Calculations on barium strontium oxide (BaSr4O5) in Immm with DFT-PBEsol (remark: doubtful) yield a me* of 0.51 mₑ.
Calculations on a Ga-for-Si substitution (Ga_Si) in Ti2Pt2GeSi in Pmn21 (1-in-4 replacement) with DFT-r2SCAN yield a near-Fermi-level density of states (DOS, window half-width ≈ 0.4 eV) of 0.474 states/eV per atom.
Calculations on a (010) slab of gold aluminum sulfide (AuAlS3) in Cc (5.6 Å thick film) with DFT-PBE yield an ionization potential of 6.2 eV.
With DFT-PBEsol, we obtain for a neutral single vacancy (V_C) in diamond (C) (54-atom cell, chemical potentials of the pure elements) (remark: doubtful: it includes the strain energy of another functional's geometry) an E_f of 6.5 eV. In experiments on C (graphite, P63/mmc), the vacancy formation energy is 7 eV.
Calculations on a sheet of Mo3WS4Te4 with DFT-PBE (remark: doubtful) yield an ionization potential of 5.8 eV.
With PBEsol+D3, we obtain for a (11-20)-oriented GeSi3C3Sn surface in P3m1 (5.1 Å thick film) (remark: doubtful: it includes the strain energy of another functional's geometry) a surface energy γ of 1.4 J m⁻².
With DFT-PBE, we obtain for GeC in Imm2 a near-Fermi-level density of states (DOS, window half-width ≈ 0.4 eV) of 0.284 states/eV per atom.
Calculations on a sheet of 1T-PtSe2 in P-3m1 (2 layers) with DFT (LDA) yield an ionization potential of 5.0 eV.
Calculations on La2Ni4SiGe3 in Amm2 with LAK (remark: doubtful: it includes the strain energy of another functional's geometry) yield a formation energy from the elements of -0.6 eV per atom.
With DFT-PBEsol, we obtain for a (100)-oriented intermetallic NiZnSn8 surface in C222 (6.5 Å thick film) a work function of 4.0 eV.
Calculations on a neutral vacancy on the Al sublattice (V_Al) (11-fold site) in intermetallic Pt2Al3 in P-3m1 (30-atom simulation cell, -0.8% equibiaxial strain parallel to (0001)) with DFT-PBEsol yield a mean radial shift ⟨Δr⟩ of the defect's first neighbours (negative if inward) of -0.044 Å and a maximum displacement of a host atom from its unrelaxed position of 0.171 Å.
With DFT-PBEsol, we obtain for a (100) slab of zinc oxide (ZnO) in P42/mnm (11.0 Å thick film) a mean nearest-neighbour (NN) spacing of 1.905 Å, a slab thickness between the outermost nuclei of 8.901 Å and a closest atom–atom distance of 1.849 Å.
Calculations on Sn2GeCSi8 in Cm with LAK yield a near-Fermi-level density of states (DOS, window half-width ≈ 0.4 eV) of 0.068 states/eV per atom.
With DFT-PBEsol, we obtain for a (11-20)-oriented La2CCl surface in R-3m (5.7 Å thick film) a near-Fermi-level density of states (DOS, window half-width ≈ 0.2 eV) of 0.901 states/eV per atom.
With DFT (LDA), we obtain for Li2Bi2Se3S in Imm2 a V/N of 22 Å3/atom.
Calculations on a Co-for-Pt substitution (Co_Pt) in half-Heusler TiPtGe (1-in-8 replacement) with DFT-PBE yield a cell parameter a of 5.949 Å, a mean distance between the dopant and its 8 nearest neighbours of 2.469 Å and a change in cell volume per atom of -1.884 %.
With HSE06@PBE, we obtain for the (100) surface of GeSiO4 in Cmmm (9.2 Å film) a theoretical Eg^dir of 4.228 eV.
With r²SCAN+D3(BJ), we obtain for Ga2Al4As3Sb3 in Pm a G_Hill of 38.42 GPa, an isotropic Young's modulus in the Voigt–Reuss–Hill (VRH) scheme of 96.59 GPa, a Poisson's ratio νH in the Hill approximation of 0.257, a Vickers hardness (empirical model) of 5.801 GPa, a polycrystalline longitudinal elastic wave velocity vl of 5.099 km/s and a transverse elastic wave velocity in the polycrystal of 2.916 km/s.
Calculations on a (10-10)-oriented C14 CaMg2 surface (10.8 Å thick film) with DFT-PBEsol yield a surface energy γ of 0.7 J m⁻².
With r²SCAN+rVV10, we obtain for a (010)-oriented Ni2GeSi surface in Pmc21 (5.7 Å thick film) a near-Fermi-level density of states (DOS, window half-width ≈ 0.2 eV) of 0.615 states/eV per atom.
With DFT-PBEsol, we obtain for a (11-20) slab of copper silver bromide (CuAgBr2) in R3m (4.1 Å thick film) a conduction band minimum below the vacuum level of 3.6 eV.
With optB86b-vdW, we obtain for a (001)-oriented intermetallic Ru2Al3 surface in I4/mmm (7.1 Å thick film) (remark: doubtful: it includes the strain energy of another functional's geometry) a surface energy γ of 1.6 J m⁻².
With PBE0, we obtain for SbI3ClF7 in P1 a theoretical band gap of 3.6 eV.
With RPBE, we obtain for a (001) film of ScAu2 (about 13 Å thick) a near-Fermi-level density of states (DOS, window half-width ≈ 0.2 eV) of 0.650 states/eV per atom.
Calculations on cadmium zinc selenide (Cd3ZnSe4) in Pmm2 with DFT-PBE yield a formation energy from the elements of -0.6 eV per atom.
Calculations on a neutral Pd vacancy in K2PdCl4 in P4/mmm (under +0.75% of biaxial strain in the (001) plane, 28-atom cell) with vdW-DF-cx yield a theoretical widest DOS gap near the Fermi level EF of 3.142 eV and a theoretical gap between the highest occupied and lowest unoccupied levels of 0.000 eV. Measurements on undoped K2PdCl4 (P4/mmm) find an optical gap of 1.83 eV (single crystal, 8 K, optical absorption).
With SevenNet-0 (machine-learned potential), we obtain for RuNiAl2 in P4/mmm a V/N of 13 Å3/atom.
With DFT (LDA), we obtain for the (010) surface of Pd2SiGe in Pmc21 (12.3 Å film) a work function of 4.7 eV.
Calculations on the (100) surface of SiGe in Pnma (9.8 Å film, hydrogen-capped) with DFT-r2SCAN yield an ionization potential of 4.6 eV.
Calculations on a (100) slab of cobalt zirconium silicide (Co2ZrSi2) in I4/mmm (7.4 Å thick film) with PW91 (remark: doubtful: it includes the strain energy of another functional's geometry) yield a surface energy γ of 2.5 J m⁻².
With DFT-PBEsol, we obtain for TiCoGe in P31m a formation energy from the elements of -0.7 eV per atom.
With PET-OMAD-S (machine-learned potential), we obtain for neutral Cu at an interstitial site (Cu_i) in zincblende GaBi (32-atom host supercell, Ga-rich regime) an E_f of 0.9 eV.